orthorhombic YMoO3(001) surface (Pnma, No. 62), t_film = 10.4 Å; r2SCAN (remark: not the ground state); electron affinity 2.44 eV
tetragonal Sc2AgGa2(100) surface (P4/mbm, No. 127), t_film = 6.7 Å; vdW-DF3-opt2; work function 3.77 eV
monoclinic Hf2Zr3C5 (C2/m, No. 12), B_{C} (next to 4 Hf and 2 Zr), 1/15 substitution; HSE06; density of states within about 0.4 eV of the Fermi level 0.140 states/eV per atom
trigonal V2Mo3Cr4(10-10) surface (P-3m1, No. 164), t_film = 14.5 Å; r2SCAN+rVV10; work function 4.16 eV
orthorhombic Ca3Zn11 (Immm, No. 71); PBEsol; bulk modulus 65 GPa
La6Rh4Pd (I-42m); PBEsol; density of states within about 0.4 eV of the Fermi level 0.635 states/eV per atom
monoclinic Mg2Cd3S3Te2 (Cm, No. 8), As_{S} (site 2 of 3), 1/9 substitution; TM (remark: doubtful: it includes the strain energy of another functional's geometry); substitution energy 1.99 eV
CaPtGa (P-6m2), neutral Ga-on-Ca antisite, 36-atom cell, from the pure elements; r2SCAN; formation energy 1.78 eV
tetragonal EuGa4 (I4/mmm, No. 139); PBEsol; volume 19.6 Å³ per atom; vs measured: volume 20.94 Å³/atom (diffraction)
wolframite-type GaTaO4 (P2/c); HSE06; calculated widest gap near the Fermi level 5.200 eV; calculated gap between filled and empty levels 5.200 eV; vs measured: band gap 4.61 eV (powder, diffuse reflectance)
monoclinic In3PAs2 (P21, No. 4), V_{As}^{0} (site 2 of 2), 24-site supercell; DD-RSH-CAM (remark: doubtful); net spin moment of the cell 0.000 μB; largest spin moment on one atom 0.000 μB
orthorhombic Sr3Al11 (Immm, No. 71); HSE06; density of states within about 0.4 eV of the Fermi level 0.338 states/eV per atom
Y2Ir3Ga (R-3m), neutral Ir-on-Y antisite, 48-atom cell; HSEsol; density of states within about 0.4 eV of the Fermi level 0.483 states/eV per atom
rhombohedral V5Ga2C3 (R-3m, No. 166), neutral vanadium antisite on the Ga site, 40-site supercell; r2SCAN+SOC; density of states within about 0.4 eV of the Fermi level 0.547 states/eV per atom
tetragonal La2FeIn8 (P4/mmm, No. 123); r2SCAN+rVV10 (remark: not the ground state); density of states within about 0.4 eV of the Fermi level 0.482 states/eV per atom; spin polarisation near the Fermi level -13.23 %; largest spin moment on one atom 2.608 μB
monoclinic CsAsH (C2/m, No. 12); r2SCAN; hole mass (harmonic mean over directions) 0.587 m_e
orthorhombic AgSbS (Pnma, No. 62); r2SCAN+D3(BJ)-ATM; formation energy -0.15 eV per atom
tetragonal Zr2Fe2In (P4/mbm, No. 127); r2SCAN; density of states within about 0.4 eV of the Fermi level 0.690 states/eV per atom; spin polarisation near the Fermi level -9.38 %; largest spin moment on one atom 2.185 μB
rhombohedral Sc4PtCu2Ga (R-3m, No. 166), W_{Sc} (14-fold site), 1/16 substitution; r2SCAN+SOC; density of states within about 0.4 eV of the Fermi level 0.614 states/eV per atom
monoclinic LaSeO3F(010) surface (P21/m, No. 11), t_film = 7.4 Å; PBEsol (remark: doubtful: the cells may differ in a second way, such as a distortion that only some of them made, so their differences needn't come from the stated change); electron affinity 2.36 eV
Ti2Ru3IrAl2 (P4/mmm), neutral Ti-on-Ru antisite (next to 8 Ti), 32-atom cell, from the pure elements; MS1 (remark: doubtful: it includes the strain energy of another functional's geometry); formation energy 2.33 eV
tetragonal Ta2AuAl(110) surface (P4mm, No. 99), t_film = 10.1 Å; PBEsol; calculated band gap 0.00 eV
VPtSe3Te, sheet; r2SCAN (remark: doubtful); work function 5.28 eV
Ir8In (I4/mmm), (110) surface, 11.6 Å film; WC (remark: doubtful: it includes the strain energy of another functional's geometry); surface energy 3.24 J/m²
Ti6FeIn2 (P-62m), neutral Fe-on-In antisite, 27-atom cell; LDA; density of states within about 0.4 eV of the Fermi level 1.327 states/eV per atom
rhombohedral Cr2GaC (chromium gallium carbide) (R-3m, No. 166), (11-20) facet, t_film = 4.3 Å; SevenNet-0 (machine-learned potential); surface energy 2.59 J/m²
orthorhombic Ag2ZnF5(001) surface (Cmcm, No. 63), t_film = 10.6 Å; HSE06; calculated band gap 0.00 eV
orthorhombic La2Pt4CuSi3 (C222, No. 21), In_{Si} (5-fold site), 1/9 substitution; r2SCAN; density of states within about 0.4 eV of the Fermi level 0.463 states/eV per atom
Ag3Cu4 (R3), neutral Ag vacancy, 28-atom cell; HSE06; density of states within about 0.4 eV of the Fermi level 0.236 states/eV per atom
NbTa4Mo (P-1); LDA; density of states within about 0.4 eV of the Fermi level 1.067 states/eV per atom
Zr2V3Pt (P63/mmc), neutral V-on-Zr antisite, 36-atom cell; BEEF-vdW; density of states within about 0.4 eV of the Fermi level 1.093 states/eV per atom
tetragonal Sc5ZrAu4(110) surface (P4/mmm, No. 123), t_film = 9.4 Å; r2SCAN; surface energy 1.23 J/m²